{"compound": "La3MnSb", "space_group": "P4mm, No. 99", "method": "MACE-MPA-0 (machine-learned potential)", "bulk modulus B0 [GPa]": 35}
{"compound": "YTiB4", "space_group": "Pmmm, No. 47", "system": "1/1 SL", "method": "MS2", "remark": "doubtful: it includes the strain energy of another functional's geometry", "formation energy [eV/atom]": -0.74}
{"compound": "ZrAuCu4", "space_group": "F-43m, No. 216", "method": "AM05", "formation energy [eV/atom]": -0.29}
{"compound": "Y3RuAu2", "space_group": "P4/mmm, No. 123", "method": "SevenNet-0 (machine-learned potential)", "lowest q = 0 optical phonon frequency ν_opt (minus sign if imaginary) [cm⁻¹]": 40.84}
{"compound": "Pb4Be2S3Se3", "space_group": "C2/m, No. 12", "method": "r2SCAN-L", "reciprocal of the direction-averaged inverse hole effective mass [m_e]": 0.434}
{"compound": "AuInTe2", "space_group": "P1, No. 1", "method": "rVV10", "remark": "doubtful: the gap is so narrow that the bands may be inverted", "reciprocal of the direction-averaged inverse hole effective mass [m_e]": 0.492}
{"compound": "cubic BAs", "space_group": "F-43m, No. 216", "system": "ε_[110] = +1.6%, uniaxial", "method": "DD-RSH-CAM", "calculated band gap Eg [eV]": 1.66, "experiment": "unstrained BAs (F-43m): band gap = 1.8 eV (approximate value)"}
{"compound": "Ba4SrO5", "space_group": "I4/m, No. 87", "system": "strained +2.25% in shear between [110] and [001]", "method": "PBEsol", "lowest q = 0 optical phonon frequency ν_opt (minus sign if imaginary) [cm⁻¹]": 52.35, "ε∞ (isotropic average)": 4.228, "isotropically averaged refractive index n(λ → ∞)": 2.056}
{"compound": "Ti3S4Se2", "space_group": "P3m1, No. 156", "system": "at the lattice parameters of Hf3S4Se2", "method": "r2SCAN+D3(BJ)", "calculated Eg^dir [eV]": 0.256}
{"compound": "AlAsO4", "space_group": "Cmmm", "method": "SevenNet-0 (machine-learned potential)", "V/N [Å3/atom]": 9.3, "experiment": "AlAsO4 (P3121): volume = 13.68 Å³/atom (diffraction)"}
{"compound": "GaAl3N2P2", "space_group": "Cmm2, No. 35", "method": "PBEsol", "V/N [Å3/atom]": 14.9}
{"compound": "Zr5TiSi4", "space_group": "P4/m, No. 83", "method": "r2SCAN", "resistivity ρ at 300 K [μΩ·cm]": 39.2}
{"compound": "InAl5As3P3", "space_group": "P3m1, No. 156", "system": "ε_biax = -2% in the (0001) plane", "method": "r2SCAN", "remark": "without LO-TO splitting", "highest phonon wavenumber at q = 0 (without LO–TO splitting) [cm⁻¹]": 473}
{"compound": "ZnAlBO4", "space_group": "I-4", "system": "+1.6% biaxial strain in the (001) plane", "method": "vdW-DF-cx", "strain energy [meV/atom]": 2.732, "average in-plane normal stress (+ tensile, − compressive) [GPa]": 2.863}
{"compound": "CaCu2GeS4", "space_group": "I222, No. 23", "method": "HSE06", "remark": "without LO-TO splitting", "highest phonon wavenumber at q = 0 (without LO–TO splitting) [cm⁻¹]": 401}
{"compound": "La3CoAl3Si2", "space_group": "P-62m, No. 189", "method": "PBEsol", "bulk modulus B0 [GPa]": 82}
{"compound": "AlInGaBAs4", "space_group": "Pm, No. 6", "method": "DD-r2SCANH", "calculated Eg^dir [eV]": 1.034}
{"compound": "B3N2P", "space_group": "Imm2", "system": "-1.5% biaxial strain in the (100) plane", "method": "GFN1-xTB (tight binding)", "calculated band gap Eg [eV]": 3.43}
{"compound": "YNi2Zn3", "space_group": "P6/mmm, No. 191", "method": "WC", "calculated band gap Eg [eV]": 0.00}
{"compound": "BaIn4Bi2", "space_group": "C2/m, No. 12", "method": "HSE06", "lowest q = 0 optical phonon frequency ν_opt (minus sign if imaginary) [cm⁻¹]": 26.15}
{"compound": "BaCuSn", "space_group": "Imm2, No. 44", "method": "PBEsol", "formation energy [eV/atom]": -0.38}
{"compound": "Sc3RuGa3Ge2", "space_group": "P-62m, No. 189", "method": "HSE12s+SOC", "electronic density of states near the Fermi level (within about 0.2 eV) [states/eV per atom]": 0.198}
{"compound": "Ag2Zn", "space_group": "I4/mmm", "system": "-1.2% biaxial strain in the (100) plane", "method": "optB88-vdW", "electronic density of states near the Fermi level (within about 0.2 eV) [states/eV per atom]": 0.283, "⟨vF⟩ [10⁵ m/s]": 11.64, "average in-plane normal stress (+ tensile, − compressive) [GPa]": -0.963}
{"compound": "MgZn2S2Se", "space_group": "Imm2, No. 44", "method": "GLLB-SC", "reciprocal of the direction-averaged inverse hole effective mass [m_e]": 0.527}